DFT results

Crystal & Symmetry & Case & expt. & Functional & Result \\
\hline
CsSr$_4$N$_8$ & Fmmm & - & - & r2SCAN+rVV10 & total magnetic moment per atom 0.00 Bohr magnetons per atom \\
Ba$_2$Sr$_4$Hf$_3$O$_{10}$S$_2$ & Cmce & - & - & HSE06 & theoretical lowest direct bandgap 3.92 eV \\
LaY$_2$CoNiZnSi$_5$S & Pmmn & - & - & r²SCAN & compression modulus 108 GPa \\
CoGa2Al6 & P-62m & - & - & r²SCAN & total magnetic moment per atom 0.00 Bohr magnetons per atom \\
δ-tantalum(III) nitride & Fm$\bar{3}$m & - & TaN (P6/mmm): volume = 11.31 Å³/atom (diffraction) & r²SCAN & mean atomic volume 10.6 Å³/atom \\
Li2AcInSe4 & I-42m & - & - & r²SCAN & total magnetic moment per atom 0.00 Bohr magnetons per atom \\
Sc$_2$HfN$_3$ & Immm & - & - & r²SCAN & ΔE$_f$ -2.17 eV atom⁻¹ \\
C14 HfAl$_2$(11$\bar{2}$1) slab & - & - & - & PBEsol & specific surface energy 1.87 J/m^2 \\
Pb$_4$La$_2$SnTe$_9$ & C2/m & - & - & r2SCAN+rVV10 & ΔE$_f$ -0.75 eV atom⁻¹ \\
ilmenite cadmium metastannate & - & - & - & HSE06 & total magnetic moment per atom 0.00 Bohr magnetons per atom \\
TlScS2 & P63/mmc & interstitial H & - & r2SCAN, against HSE06's band edges & donor ionization energy ΔE$_D$ from the conduction band edge 0.86 eV; acceptor charge transition level referenced to the VBM 0.58 eV; energy separation between the deepest defect level and the nearest band edge 0.58 eV; H⁺ interstitial formation energy at the valence band edge 1.10 eV \\
InGa$_3$Se$_5$(001) slab & C2 & - & - & r2SCAN+rVV10 & specific surface energy 0.46 J/m^2 \\
MoCr$_3$Ge$_4$ & R3 & - & - & PBEsol & compression modulus 175 GPa \\
CdSn$_3$O$_7$ & P$\bar{1}$ & - & - & HSE06 & theoretical lowest direct bandgap 2.70 eV; theoretical SOC-corrected band gap 2.55 eV; mass density 7.02 g/cc; decomposition energy ΔE$_d$ (compound minus competing phases) 63 meV/atom \\
Sr3HfTiGeO9 & P3m1 & - & - & r²SCAN & ΔE$_f$ -3.19 eV atom⁻¹ \\
Ti$_6$Ru$_8$Sb$_3$ & P3m1 & - & - & r²SCAN & total magnetic moment per atom 0.00 Bohr magnetons per atom \\